Simulation summary

Q: What does HSE06 give for calcite-type InBO₃ [R-3c, no. 167]?
A: The calculated VBM–CBM gap is 4.70 eV.
Experiment gives it a band gap of 5.4 eV (powder).

Q: What does r2SCAN+rVV10 give for tetragonal AgGaS₂ (102)?
A: The γ_surf is 0.64 J m⁻².